rutile MgF2 in P42/mnm; DFT (r2SCAN); calculated band gap: 8.07 eV [experimental value: band gap = 12.0 eV]
Ba3TiTa4O15(011) surface in Pc, no. 7; DFT (r2SCAN); specific surface energy: 1.16 J/m^2
Pt3Te2 in R32, no. 155; r²SCAN+rVV10; theoretical density: 13.33 g/cm3; decomposition energy ΔEd (compound minus competing phases): 49 meV atom⁻¹; E_coh: 4.92 eV/atom; DOS(EF): 0.30 per eV per atom
anhydrous ammonia in P212121, no. 19; r²SCAN+D4; magnetic moment: 0.00 μ_B/atom
Sr2Ta15O32 in R-3, no. 148; DFT (r2SCAN); formation energy: -2.99 eV/atom
hafnium tungstate in C2/c, no. 15; DFT (r2SCAN); theoretical density: 7.96 g/cm3; decomposition energy ΔEd (compound minus competing phases): 32 meV atom⁻¹; E_coh: 6.78 eV/atom
Tl5Hg2Te5 in C2/m, (11-2) surface; r²SCAN+rVV10; workfunction: 4.58 eV
PbGeO3 in R-3; strained cells' stresses (r²SCAN+rVV10); longitudinal (P-wave) modulus fed into AMSET: 91 GPa
LaIrGe3 in I4mm; the Boltzmann equation for a metal (on r²SCAN's electron-phonon coupling, with PBEsol's spin-orbit correction); r2SCAN electron mean free path at 300 K, including any spin-orbit correction: 8.6 nm; intrinsic (phonon-limited) resistivity ρ at 300 K: 28.17 μΩ·cm; 300 K resistivity of 8-nm-wide square nanowires from r2SCAN, corrected for spin-orbit interaction where applicable: 39.3 μΩ·cm; electron Drude lifetime τD at T = 300 K from r2SCAN, with spin–orbit correction if any: 13.2 fs; ρ_max/ρ_min over directions (r2SCAN, SOC-corrected where applicable): 1.42; ρph(300 K) along the best-conducting direction (r2SCAN, SOC-corrected where applicable): 22.64 μΩ·cm
Ta4NiAl in P4/mcc, no. 124; DFT (r2SCAN); formation energy: -0.23 eV/atom
CaCu2Si2(103) surface in I4/mmm, no. 139; DFT (r2SCAN); specific surface energy: 1.20 J/m^2
IrCuAl2 in Fm-3m, no. 225; DFT (r2SCAN); phonon-limited resistivity at 300 K along the most conductive direction (r2SCAN): 11.43 μΩ·cm; ratio of the largest to the smallest principal resistivity calculated with r2SCAN: 1.00; electrical resistivity due to phonon scattering at 77 K, calculated with Ziman's formula and the r2SCAN functional: 2.23 μΩ·cm; temperature coefficient of resistivity (TCR) due to electron-phonon scattering at 300 K: 0.355 % per K; r2SCAN Drude scattering time τ at 300 K: 7.9 fs; Drude plasma frequency calculated with r2SCAN: 7.38 eV
YAlCO in P63mc; r²SCAN with independent particles and HSE06's gap, where absorption reaches 1 per μm (remark: by direct transitions alone, 0.92 eV above the indirect gap); absorption onset (α = 1 μm⁻¹): 3.15 eV
Cu2HgSiS4 in Pmn21, temperature: 300; hybrid DFT (HSE06); isotropic average of κl at 300 K in the absence of isotopic disorder (HSE06 Boltzmann transport calculation): 1.81 W/(m·K); proportion of heat-carrying phonon scattering due to 4-phonon interactions at 300 K (Peierls-Boltzmann equation, HSE06 hybrid functional): 22.2 %; phonon MFP at 50% of cumulative κL at 300 K from the HSE06 Boltzmann transport equation: 109.8 nm
Aurivillius-phase SrBi2Ta2O9 in Cmc21; r²SCAN+rVV10; formation energy: -2.66 eV/atom
CdGa4Sb4Se in R3m, no. 160; rev-vdW-DF2; magnetic moment: 0.00 μ_B/atom
Ruddlesden–Popper Sr4Ti3O10; hybrid DFT (HSE06); calculated direct band gap: 3.72 eV; calculated electronic band gap Eg with SOC included: 3.38 eV [experimental value: Sr4Ti3O10 (I4/mmm): band gap = 3.39 eV (film, 49.3 nm, in the basal plane, ellipsometry and reflectivity)]
Ta6Ni7 in R-3m, no. 166; r²SCAN+rVV10; B0: 235 GPa
La5GaTe4 in I4/m, no. 87; r²SCAN+rVV10; theoretical density: 6.33 g/cm3; decomposition energy ΔEd (compound minus competing phases): 5 meV atom⁻¹; E_coh: 5.05 eV/atom; DOS(EF): 0.44 per eV per atom
SrCa2Ag in Cmcm, no. 63; DFT (r2SCAN) (remark: the magnetic order is undecided); maximum local moment m_max: 0.02 μB; magnetisation μ0M: 0.02 T; absolute value of the spin polarization at EF: 5 %
silver sulphide in Cmcm, no. 63; PBEsol, with the gap widened to HSE06's; electronic dielectric constant with a scissor shift to the HSE06 band gap: 7.1; static dielectric constant with the band gap corrected to the HSE06 value: 9.2
Li3Ni4Ge2 in P-3m1, no. 164; DFT (r2SCAN) (remark: the magnetic order is undecided); magnetic moment: 0.05 μ_B/atom
Ba4OF6(201) surface in P42/nmc, no. 137; DFT (r2SCAN); specific surface energy: 0.37 J/m^2
Heusler Co2HfAl; DFT (r2SCAN); maximum local moment m_max: 1.18 μB; magnetisation μ0M: 0.00 T; absolute value of the spin polarization at EF: 0.00 %; energy of the lowest non-ferromagnetic order relative to the ferromagnetic state: -37 meV per magnetic atom [experimental value: saturation moment per atom = 0.205 μB]